BiCu4Sn3 in Pmm2, Sb substituting for Sn (site 3 of 3), 16.7% Sb doping by DFT (PBEsol) → DOS near EF (about ±0.4 eV) 0.352 states/eV per atom
CaCu7O12 in Im-3, neutral O vacancy, 40-atom simulation cell, with respect to the elemental phases by DFT (PBEsol) → defect formation enthalpy ΔHf 0.79 eV
CsCaAt3 in Cmcm by DFT (PBEsol) → G_VRH 6.84 GPa, VRH Young's modulus 17.74 GPa, Poisson's ratio νH in the Hill approximation 0.296
BiPtSb in P2_13, neutral Pt-on-Bi antisite, 24-atom simulation cell, with respect to the elemental phases by DFT (PBEsol) → defect formation enthalpy ΔHf 1.57 eV
GeKS5Ta in P-1 by hybrid DFT (HSE06) → calculated widest DOS gap near the Fermi level EF 1.677 eV, calculated HOMO-LUMO gap 1.677 eV
CoMnRhZn in F-43m by DFT (PBEsol) → DOS near EF (about ±0.4 eV) 0.951 states/eV per atom, electron spin polarization in an energy window around EF 52.63 %, largest atomic spin magnetic moment 2.678 μB
Al3Ti in P6_3/mmc, neutral He interstitial, 48 atoms/cell by MVS → DOS near EF (about ±0.4 eV) 0.473 states/eV per atom
InAl2BN4 in P-42m, neutral In vacancy, 32-atom cell, from the pure elements by DFT (PBEsol) → defect formation enthalpy ΔHf 4.32 eV
In3Al2As4Sb in Imm2, (010) surface, 4.3 Å film by PBEsol+D3 → CBM depth below vacuum 3.51 eV
Ga4La9(0 0 1) surface in I4/m, film 7.6 angstroms in thickness by DFT (r2SCAN) → DOS near EF (about ±0.2 eV) 1.170 states/eV per atom
Cs2HfTe10TiU2 in P2/m by hybrid DFT (HSE06) → net magnetic moment μ 0.26 μB/atom
Cd2SeTe(1 1 0) surface in Pmn2_1, film 8.0 angstroms in thickness by BLYP → E_surf 0.40 J/m^2
BaBiLiSSe2 in Cmcm by DFT (r2SCAN) → a-axis lattice constant 4.273 Å, length of lattice vector b 13.99 Å, unit-cell parameter c 10.61 Å, D_calc 5.688 g/cm³, average nearest-neighbor distance 2.696 Å, average distance between Li and its 4 nearest neighbours 2.539 Å
Mg3Cd2ZnSe6 in P3m1, Cl substituting for Se (next to 1 Mg and 3 Zn), 1 in 24 by r2SCAN+D3(BJ) (remark: doubtful: the moment doesn't fit the electron count, so bands are partly filled on this k-mesh) → total spin moment ms of the cell 0.556 μB, largest atomic spin magnetic moment 0.044 μB
V2FePt3 in Cmmm, (010) surface, 5.7 Å film by DFT (PBEsol) (remark: not the ground state; doubtful) → work function Φ 4.96 eV
P2Sr in P2_1/c, Sb substituting for P (site 2 of 3), 1 out of 24 by hybrid DFT (HSE06) → calculated widest DOS gap near the Fermi level EF 1.389 eV, calculated HOMO-LUMO gap 1.389 eV [experiment: undoped P2Sr (P21/c): band gap 1.3 eV (UV-vis spectroscopy)]
K2CaSn2S4 in C2/m, (100) surface, 19.5 Å film by r2SCAN+D3(BJ) → CBM depth below vacuum 2.85 eV
Cl2Mn2S in C2/m, neutral S-on-Mn antisite, 30-atom simulation cell, with respect to the elemental phases by hybrid DFT (HSE06) (remark: doubtful: it includes the strain energy of another functional's geometry) → defect formation enthalpy ΔHf 5.67 eV
Au4Ge3MgSr2 in C222, Ga substituting for Ge (4-fold site), 1 out of 9 by DFT (PBEsol) → ΔE_sub -0.05 eV
pilsenite (Bi4Te3), Be substituting for Bi (3-fold site), 1 out of 16 by DFT (PBEsol) → ΔE_sub 2.00 eV
MgMn4ZnSe6 in Amm2 by SevenNet-0 (machine-learned potential) → formation energy -0.54 eV/atom
CaLa2Mg in P4mm by MACE-MPA-0 (machine-learned potential) → formation energy -0.03 eV/atom
AlInP2 in I-42d, Ge substituting for In, 1 out of 8 by mBJ → calculated widest DOS gap near the Fermi level EF 1.488 eV, calculated HOMO-LUMO gap 0.000 eV [experiment: Al0.5In0.5P (alloy, F-43m): smallest direct gap 2.61 eV (film, 6e+17 carriers per cm³, p-type cladding layer in laser structure, photoreflectance)]
In2PdZr(1 1 0) surface in P4/mmm, film 9.1 angstroms in thickness by DFT (PBEsol) → E_surf 1.26 J/m^2
CaMg2S3 in P-3m1, (11-20) surface, 9.4 Å film by hybrid DFT (HSE06) → E_surf 0.92 J/m^2
Hf3Ir12Ti in P4/mmm, neutral Ir vacancy (site 4 of 5), 32 atoms/cell by DFT (PBEsol) → DOS near EF (about ±0.4 eV) 0.792 states/eV per atom
scheelite-type F4LiSc, Br substituting for F, 1 out of 16 by DFT (r2SCAN) → a-axis lattice constant 5.089 Å, unit-cell parameter c 10.37 Å, mean shortest interatomic distance from the doping site 2.446 Å, change in cell volume per atom 8.014 %
IrNiSe4 in C2/m by rVV10 → bulk modulus K 62 GPa
Ba2N2At in C2/c, (010) surface, 4.4 Å film by rev-vdW-DF2 (remark: doubtful: it includes the strain energy of another functional's geometry) → E_surf 0.52 J/m^2
Sr3Ga3N5 in P-1, neutral Sr vacancy (site 3 of 3), 44-atom cell, from the pure elements by DFT (r2SCAN) → defect formation enthalpy ΔHf 5.07 eV
Al3InP3Sb(11-20) surface in R3m, film 10.1 angstroms in thickness by HSEsol → ionization energy 5.39 eV
Cl4Sr in P-1 by DFT (PBEsol) → wavenumber of the lowest-lying optical phonon at the Brillouin zone centre (negative if imaginary) 40.83 1/cm, average high-frequency dielectric constant 3.569, isotropically averaged refractive index n(λ → ∞) 1.889